First-principles data

At the r2SCAN level, YMgPO2N2 (Pnma) shows a volume of 12.2 Å³ per atom. At the r2SCAN level, TmNi2Si2 (I4/mmm) shows a volume of 14.4 Å³ per atom. According to r2SCAN, Rh3AgSn2 (C2/m) has a volume of 16.2 Å³ per atom. According to r2SCAN, orthorhombic lanthanum rhodate has a volume of 12.5 Å³ per atom. Experiment gives it a volume of 12.43 Å³/atom (294 K, diffraction).